First-principles data

hexagonal ZnSe, +1% biaxial strain in the (0001) plane by Stillinger-Weber (force field) => atomic volume 23.0 Å^3/atom; vs observed: unstrained ZnSe (P63mc): volume 22.39 Å³/atom (diffraction)
Hf1 N4 O4 Ti1 W2 (Cm) by r2SCAN => theoretical band gap Eg 1.22 eV
SnGeS2, sheet by MACE-MPA-0 (machine-learned potential) (remark: doubtful: it includes the strain energy of another functional's geometry) => enthalpy of formation -0.33 eV/atom
KInHf2Se6 (Amm2) by PET-OMat-S (machine-learned potential) => atomic volume 29.4 Å^3/atom
Al1 Ga2 Sb3 (Pm), +2% uniaxial strain along [001] by HSE06@PBE => theoretical band gap Eg 0.78 eV
Ca1 H1 Mg1 N1 (I-4m2) by r2SCAN => mh* (harmonic average over directions) 1.020 mₑ
NiCu (Pm-3m) by rSCAN (remark: doubtful: it includes the strain energy of another functional's geometry) => energy per atom referenced to the CuPt-type structure 73.10 meV per atom
monoclinic BaBiO3 (C2/m), +3% biaxial strain in the (100) plane by PBE+D3(BJ) => density of electronic states g(E) within roughly 0.2 eV on either side of the Fermi level 0.038 states/eV per atom, strain-induced change in total energy 19.37 meV per atom, half-trace of the in-plane stress tensor (compression negative) 6.076 GPa
TiWAl4 (F222) by PBE => magnetization M 0.15 μB/atom
Cd2 S1 Se1 (P-4m2) by MACE-MPA-0 (machine-learned potential) => atomic volume 28.2 Å^3/atom
Si (C2/m), +3.6% uniaxial strain along [100] by PBE => atomic volume 21.8 Å^3/atom; vs observed: unstrained Si (Fd-3m): volume 20.02 Å³/atom (diffraction)
Cd3 S1 Te2 (Cm), -2.4% biaxial strain in the (001) plane by PET-OMAD-S (machine-learned potential) => atomic volume 30.0 Å^3/atom
Mg1 O4 Zn3 (Pm), +1.5% shear strain between [100] and [001] by HSE06@PBE => theoretical band gap Eg 3.00 eV; vs observed: Mg1 O4 Zn3 (alloy, P63mc): band gap 3.83 eV (film, optical absorption)
H2 O1 (P4_2nm) by PBE+D4 (remark: doubtful: it includes the strain energy of another functional's geometry) => enthalpy of formation -1.03 eV/atom; vs observed: H2 O1 (ice I (hexagonal), P63/mmc): formation enthalpy -292.72 kJ/mol, or -1.0113 eV/atom (273 K)
Pb3ZrPtO7 (I4mm) by SevenNet-0 (machine-learned potential) => wavenumber of the lowest-lying optical phonon at the Brillouin zone centre (negative if imaginary) -129.8 cm^-1
rhombohedral BaTiO3 (R3m), -3.6% uniaxial strain along [1-100], other dimensions held by PBE (remark: doubtful) => strain-induced change in total energy 14.15 meV per atom
Cd1 Co4 O8 Zn1 (F-43m) by PBEsol => effective mass of electrons 1.00 mₑ
Hf1 Se4 Sn1 (P-3m1), at 6 GPa by CHGNet 0.3.0+D3(BJ) (machine-learned potential) => atomic volume 22.0 Å^3/atom
Cd2 Mg2 Se1 Te3 (Fmm2), +2.4% biaxial strain in the (001) plane, other dimensions held by GLLB-SC => theoretical minimum vertical band gap 2.473 eV
Al1 Sb1 V6 (Pm-3), on the lattice of V6AlAs by PBE => magnetization M 0.10 μB/atom
Al1 Cu3 (Pmmm) by LAK => enthalpy of formation -0.13 eV/atom; vs observed: Al1 Cu3 (phase not stated): formation enthalpy -16.8 kcal/mol, or -0.182 eV/atom (298 K)
Ba1 O6 Pb1 Sn2 (Pmm2), at 8 GPa by LDA => atomic volume 12.9 Å^3/atom
C2 Eu1 Os1 (Cmcm) by PBE+U => atomic volume 15.7 Å^3/atom
Br4 Li1 Sb1, two-dimensional (2D) nanosheet by HSE06 => theoretical band gap Eg 2.76 eV
Au1 Pd1 (R-3m) by PBEsol => atomic volume 15.9 Å^3/atom
C6 Hf1 Si5 (P3m1) by LDA => effective mass of electrons 1.04 mₑ
Cl3 V1 (R-3), on the lattice of CrCl3 by rev-vdW-DF2 => average distance from each atom to its closest neighbor 2.368 Å, V-site bond length averaged over the 6 nearest neighbours 2.369 Å
Ge1 O6 Si2 (C222), +0.8% uniaxial strain along [100] by PET-OMat-S (machine-learned potential) => atomic volume 14.9 Å^3/atom
Pb5S3Se2 (R-3m), +3% biaxial strain in the (0001) plane by PET-OMAD-S (machine-learned potential) => atomic volume 27.3 Å^3/atom
Al1 Ga1 Sb2 (P3m1) by PBEsol+D3 => elastic stiffness c33 119.5 GPa, elastic stiffness c44 23.64 GPa, νH 0.270, estimated Vickers hardness (empirical correlation) 4.523 GPa, longitudinal wave speed cL in a polycrystal 4.412 km s⁻¹, polycrystalline shear wave velocity 2.475 km s⁻¹; vs observed: Al0.5Ga0.5Sb (alloy, F-43m): Knoop hardness 335 kgf/mm² (polycrystal)
Al1 Ga1 Lu2 O6 (R3) by PBEsol (remark: doubtful) => atomic volume 11.2 Å^3/atom
BCT-ZnO by r2SCAN => elastic stiffness c33 240.9 GPa, elastic stiffness c44 33.15 GPa, νH 0.385, longitudinal wave speed cL in a polycrystal 5.791 km s⁻¹, polycrystalline shear wave velocity 2.505 km s⁻¹, θD from elastic constants 364.6 K; vs observed: ZnO (P63mc): longitudinal speed of sound 6.4 km/s (300 K), Debye temperature 416 K; ZnO (wurtzite, P63mc): Poisson's ratio 0.356 (Voigt average from measured single-crystal stiffnesses), transverse speed of sound 2945 m/s